First-principles data

| Crystal | Symmetry | Case | Functional | Result | expt. |
|---|---|---|---|---|---|
| Ir₅Ni | #38 | - | LAK | electronic density of states near the Fermi level (within about 0.2 eV) 1.284 states/eV per atom | - |
| MgCd₂Te₃ | #9 | ε = +1% along [010], all other strain components zero | EV93 | harmonic average of the effective mass of holes over crystal directions 0.351 m_e | - |
| C₁₀H₂I₂O₂S₂ | #14 | under 6 GPa | r²SCAN+D3(BJ) | a-axis lattice constant 3.603 Å; lattice constant b 6.523 Å; unit cell dimension c 19.77 Å; density 3.403 g/cm3; mean NN distance 1.389 Å; shortest O–neighbor distance in the first coordination shell 1.229 Å | C10H2I2O2S2 (P21/c): a = 4.168, b = 6.676 Å (single crystal, 93.1 K, single-crystal X-ray diffraction, on the paper's own axes) |
| Hf₃PdCoCuAl₃ | #174 | - | DFT-r2SCAN | E_f -0.60 eV per atom | - |